With RPBE, we obtain for cubic Cs3AlF6 (Fm-3m) a volume of 22 Å³/atom. Measurements on it find a volume of 20.26 Å³/atom (diffraction).

Calculations on trigonal In3Ga5Se6S2 (No. 156) with r2SCAN+D3(BJ) yield a volume of 26 Å³/atom.

Calculations on orthorhombic H2HgSnO4 (No. 26) with DFT (r2SCAN) yield a volume of 11 Å³/atom.

With DFT (PBEsol), we obtain for tetragonal Pt6AgZn (No. 123) (-1% axial strain in the [100] direction) a volume of 15 Å³/atom.

With MACE-MPA-0+D3(BJ) (machine-learned potential), we obtain for orthorhombic KAuO5 (No. 72) (remark: doubtful: it relaxed to a cell whose proportions differ from the given one's by over 8%) a volume of 16 Å³/atom.

With DFT (r2SCAN), we obtain for monoclinic lanthanum tantalate (LaTaO4) (No. 13) (+1% axial strain in the [001] direction) a volume of 14 Å³/atom. Experimentally, unstrained LaTaO4 (Cmc21) has a volume of 13.70 Å³/atom (diffraction).

With Stillinger-Weber (force field), we obtain for wurtzite zinc selenide (No. 186) (+1% axial strain in the [0001] direction) a volume of 23 Å³/atom. Experimentally, unstrained ZnSe (P63mc) has a volume of 22.39 Å³/atom (diffraction).

With DFT-LDA, we obtain for beta-tin nitride (No. 176) a volume of 16 Å³/atom.